Computed values

La4B2O4N (space group Cm) | PBEsol | average volume per atom 14.1 Å³ per atom
BaSrIrO4 (space group Cmcm) | r2SCAN | average volume per atom 14.7 Å³ per atom
Ca4CuNi (space group Pmn21) | BEEF-vdW (remark: doubtful: it includes the strain energy of another functional's geometry) | E_mix (ref. Ca2Ni and Ca2Cu, both Pnma) -2.575 meV per atom
Ti4AlSb, slab cut parallel to the (110) plane, roughly 10 angstroms thick, using the ordered phase's crystallographic axes | HISS | density of states N(E) averaged over approximately E_F ± 0.2 eV 0.608 states/eV per atom
MnBSi (space group P21/m) | PBEsol+DMFT | max. long-lived d moment (PM state) 0.150 μB | largest instantaneous d-shell magnetic moment 1.835 μB | quasi-particle mass in units of the bare band mass 1.278
ordered In0.5Ga0.5P0.75As0.25 (space group Cm), (010) slab, 4.0-Å-thick slab | HSE06 | E_surf 0.49 J m-2
TlIO3 (space group R3m), neutral I vacancy, 45-atom cell | TASK | net spin magnetisation per cell 0.997 μB | largest single-site spin moment (m_max) 0.333 μB
Y2ZnIn (space group P4/mmm), (110) slab, 7.6-Å-thick slab | r2SCAN | WF 3.72 eV
HgSbAs (space group P3m1) | PBEsol | theoretical band gap E_g 0.00 eV
MgLaPd4In2 (space group R-3m), (11-20) surface, 9.1 Å film | HSE06 (remark: doubtful: it includes the strain energy of another functional's geometry) | E_surf 1.06 J m-2
Ir2W2PO9 (space group P1), near configuration | vdW-DF3-opt2 (remark: doubtful: it includes the strain energy of another functional's geometry) | pair association energy (negative favors association) -0.943 eV
ordered Hf0.75Zr0.25S0.5Se1.5 (space group P3m1) | r2SCAN+D3(BJ) | lattice parameter a 3.730 Å | c-axis length 24.46 Å
ferric vanadate (FeVO4) (space group I-4m2) | LDA+U | largest single-site spin moment (m_max) 4.127 μB; vs experimental value: FeVO4 (P-1): ordered moment = 4.51 μB (for Fe, the largest of three sites, along the ellipse's major axis, at 2 K, by neutron diffraction)
Ca3Ag8Ga (space group Cm), neutral V(Ca) center (next to 12 Ag, 3 Ca and 1 Ga), 36-atom supercell | PBEsol | density of states N(E) averaged over approximately E_F ± 0.4 eV 0.422 states/eV per atom
L21 NbCo2Al, Ni(Co) center, 1/16 substitution | BEEF-vdW | density of states N(E) averaged over approximately E_F ± 0.4 eV 0.461 states/eV per atom | spin polarization ratio near the Fermi energy 17.67 % | net spin magnetisation per cell 15.93 μB | largest single-site spin moment (m_max) 1.092 μB
RuIr (space group P-6m2), (11-20) slab, 4.1-Å-thick slab | rev-vdW-DF2 (remark: doubtful: it includes the strain energy of another functional's geometry) | E_surf 3.54 J m-2